Calculated properties

formula, symmetry, case, theory, result, experiment
orthorhombic YTiO₃, -, -, r2SCAN+D4, volume 11.4 Å³/atom, "volume 11.47 Å³/atom (127 K, diffraction)"
MgCu2-type YFe₂, -, -, r2SCAN0, volume 18.0 Å³/atom, -
FeB-type MnB, Pnma, -, rVV10, formation energy -0.45 eV/atom, "formation enthalpy -75.3 kJ/mol (orthorhombic, 298.15 K)"
spinel zinc gallate, Fd3̄m, -, SCAN, bulk modulus 202 GPa, bulk modulus 233 GPa (spinel)
C49 zirconium disilicide, -, -, B3LYP, lattice constant a 3.724 Å; lattice constant b 15.143 Å; lattice constant c 3.680 Å, "a = 3.72, b = 14.76, c = 3.67 Å (diffraction, on the paper's own axes)"
Cu3N, Pm-3m, -, r2SCAN0, formation energy 0.13 eV/atom, "formation enthalpy 74.4 kJ/mol (D0_9, 298.15 K)"
KFeO₂ (potassium ferrite), Pbca, -, MS2, volume 15.5 Å³/atom, volume 15.55 Å³/atom (diffraction)
Fe₂B₂O₅ (iron pyroborate), P1̄, at the r2SCAN+U geometry, B3LYP, calculated band gap 3.49 eV, band gap 3.6 eV (absorption edge from diffuse reflectance)
kotoite-type magnesium orthoborate, -, -, B3LYP, formation energy -2.94 eV/atom, -
witherite (barium carbonate), Pnma, -, r²SCAN, cohesive energy 6.06 eV per atom, -
tetragonal PbTiO3, P4mm, -, r2SCAN0, calculated least direct gap 5.05 eV, -
hexagonal nickel(II) sulfide, -, -, OFR2, volume 13.0 Å³/atom, "volume 13.71 Å³/atom (300 K, diffraction)"
cubic zirconia, -, -, PBE0, volume 10.9 Å³/atom, volume 10.99 Å³/atom (diffraction)
rhombohedral cesium germanium iodide, -, -, rev-vdW-DF2, volume 42.2 Å³/atom, "volume 42.79 Å³/atom (293 K, diffraction)"
paramelaconite (Cu₄O₃), -, -, revPBE+D3, lattice constant a 5.797 Å; lattice constant c 9.929 Å, "a = 5.837, c = 9.932 Å (paramelaconite)"
LaV₂Al₂₀, Fd3̄m, -, HSE06+D3, formation energy -0.25 eV/atom, -